When PrMn3NiC [P6/mmm] is calculated with PBE, the volume is 13.6 Å³/atom.

We ran PBE+D3(BJ) on β-In2Se3 [R-3m] and found that its density is 6.210 g/cm³, its mean distance to the nearest neighbour is 2.721 Å, its lattice constant a is 3.979 Å, its lattice constant c is 27.30 Å and its mean distance from the In site to its 6 nearest neighbours is 2.807 Å. As measured, In2Se3 (R-3m) has a = 4.05 Å (β, rhombohedral layered). As measured, In2Se3 (orthorhombic) has a density of 5.67 g/cm³.

When body-centered cubic V is calculated with LDA, the elastic constant C44 is 9.61 GPa, the Poisson's ratio (Hill average) is 0.439, the longitudinal speed of sound in a polycrystal is 6.000 km/s, the transverse speed of sound in a polycrystal is 1.984 km/s and the elastic Debye temperature is 289.2 K. Experimentally, it has a C44 of 42.6 GPa (cubic, single crystal, 293 K), a Poisson's ratio of 0.365 (isotropic mean value), a longitudinal speed of sound of 6023 m/s, or 6.023 km/s (293 K), a transverse speed of sound of 2.87 km/s (cubic, 0 K) and a Debye temperature of 390 K.

When VSnTe4 [P2/m] is calculated with optB86b-vdW, the magnetic moment is 0.00 μB/atom.

We ran HSE06@PBE on GeSiN2O [Cm] ((001)-plane biaxial strain: +1.5%) and found that its calculated band gap is 5.16 eV.

We ran PW91 on HfZrTi2Si4 [Pmmm] (remark: doubtful: it includes the strain energy of another functional's geometry) and found that its formation energy is -0.47 eV/atom.

When La2Co3Ni9P7 [P-6] is calculated with PBE, the volume is 12.9 Å³/atom.

When B2 CoFe is calculated with EAM (force field), the bulk modulus is 188 GPa. As measured, CoFe (Pm-3m) has a bulk modulus of 188 GPa (300 K).

When LaAgCoGe2 [I-4m2] is calculated with PBEsol, the density is 8.098 g/cm³, the mean distance to the nearest neighbour is 2.643 Å, the lattice constant a is 4.217 Å, the lattice constant c is 10.40 Å and the mean distance from the Ag site to its 4 nearest neighbours is 2.494 Å.

When Zr4CN3 [Cmmm] (uniaxially strained by +1% along [001]) is calculated with PBE, the volume is 12.4 Å³/atom.

We ran PET-MAD-S 1.6 (machine-learned potential) on KNaTiF6 [F-43m] and found that its shear modulus (Hill average) is 18.83 GPa, its Young's modulus (Hill average) is 48.50 GPa, its elastic constant C11 is 81.23 GPa, its elastic constant C12 is 16.52 GPa and its elastic constant C44 is 12.90 GPa.

When FePtNi2 [P4mm] is calculated with PBE, the Drude plasma energy (along c) is 4.757 eV, the resistivity times mean free path, ρλ (mean over directions) is 6.455 10⁻¹⁶ Ω m², the resistivity times mean free path, ρλ (in the basal plane) is 5.169 10⁻¹⁶ Ω m² and the resistivity times mean free path, ρλ (along c) is 12.86 10⁻¹⁶ Ω m².

When vacancy-ordered double perovskite Cs2HfI6 is calculated with MACE-MPA-0 (machine-learned potential), the volume is 48.3 Å³/atom. In experiments on Cs2HfI6 (Fm-3m), the volume is 43.46 Å³/atom (diffraction).

We ran PET-OMat-S (machine-learned potential) on Li3FeN2 [Ibam] (remark: without LO-TO splitting) and found that its highest zone-center phonon is 647 cm-1.

We ran r2SCAN on VNiSi [F-43m] and found that its density of states within about 0.2 eV of the Fermi level is 1.110 states/eV per atom, its mean Fermi velocity is 1.518 10⁵ m/s, its spin polarisation near the Fermi level is 95.80 % and its largest spin moment on one atom is 0.958 μB.

When Ge4S2SeTe [I-4m2] is calculated with LDA, the lowest optical phonon at the zone centre (negative if imaginary) is -122.5 cm⁻¹.

When Sn3Ge4Si3 [Cm] ((001)-plane biaxial strain: -3%) is calculated with GFN1-xTB (tight binding), the energy relative to the unstrained cell is 14.45 meV/atom and the mean in-plane stress, positive in tension is -2.779 GPa.

When KNa2PS4 [I-42m] is calculated with PBEsol, the formation energy is -0.94 eV/atom.

When MoReC2S2 [P2/m] is calculated with PBE, the formation energy is 0.49 eV/atom.

We ran vdW-DF2 on Mg3HgSTe3 [Pmm2] (uniaxially strained by +0.5% along [100]) and found that its hole mass (harmonic mean over directions) is 0.343 m_e.

We ran PBEsol on NiCdIn8 [C222] and found that its formation energy is 0.00 eV/atom.

We ran PBE on LaTaO4 [P-4m2] and found that its calculated band gap is 2.01 eV.

When BeZnSeTe [P3m1] (-1.5% biaxial strain in the (0001) plane) is calculated with optB88-vdW, the energy relative to the unstrained cell is 4.996 meV/atom and the mean in-plane stress, positive in tension is -2.457 GPa.

When a sheet of GeS (ε_biax = +1.2% in plane) is calculated with LDA, the electron effective mass is 0.46 m_e.